Computed values

* HfSn2, (0001) film, about 13 Å thick: GGA-PBEsol lattice constant a 5.467 Å, lattice constant b 9.469 Å, mean distance to the nearest neighbour 2.952 Å, height between the outermost atoms 10.37 Å
* InGaSeTe in R3m, Pb substituting for Ga, 25% Pb: r2SCAN+D3(BJ) (remark: doubtful) lattice constant c 25.43 Å
* fcc In(001) surface, 21.6 Å thick layer: GGA-PBE mean distance to the nearest neighbour 3.358 Å, distance between the film's outermost nuclei 19.07 Å, shortest distance between two atoms 3.335 Å
* trigonal TiWCN(11-20) surface in #156, 8.6 Å thick layer: DFT-LDA surface energy 3.59 J/m²
* tetragonal AgGaS2(110) surface, 10.2 Å thick layer: r2SCAN+D4 ionization potential 6.21 eV
* trigonal LaLuO3 in #156: GGA-PBEsol (remark: doubtful: it includes the strain energy of another functional's geometry) energy of formation -3.44 eV per atom
* Ta2O5 in Pbam, Hf substituting for Ta, 1 in 8: PBEsol+U (remark: doubtful: the moment doesn't fit the electron count, so bands are partly filled on this k-mesh) theoretical widest gap near the Fermi level 2.898 eV, theoretical gap between filled and empty levels 0.000 eV [observed: undoped Ta2O5 (Amm2): band gap 4.0 eV (powder, diffuse reflectance)]
* tetragonal Hf2CN in #123, S_N, 25% S doping: r²SCAN density of states within about 0.4 eV of the Fermi level 0.233 states/eV per atom
* HfSnS2Se2 in Pm, sheet, 1 layer: PBE+D3(BJ) energy of formation -0.83 eV per atom
* Pt2GeSi in Pmma: SevenNet-l3i5 (machine-learned potential) (remark: without LO-TO splitting) top optical phonon 294 cm⁻¹
* MoP in P-6m2: vdW-DF-C09 (remark: doubtful: it includes the strain energy of another functional's geometry) energy of formation -0.70 eV per atom
* trigonal ZrSnSe4 in #164, neutral V_Se (next to 3 Sn), 24 atoms/cell: DFT-LDA theoretical gap between filled and empty levels 0.019 eV
* WSeTe in P63mc, neutral W vacancy, 24-atom cell: rev-vdW-DF2 theoretical gap between filled and empty levels 0.000 eV
* trigonal CoNi2Si6(10-10) surface in #164, 13.2 Å thick layer: GGA-PBE surface energy 1.51 J/m²
* hexagonal ZrBeSi(11-20) surface in #194, 7.4 Å thick layer: GGA-PBE surface energy 2.31 J/m²
* trigonal ordered PtS0.5Se0.5Te in #156: PBE+D3(BJ) volume 21.2 Å³ per atom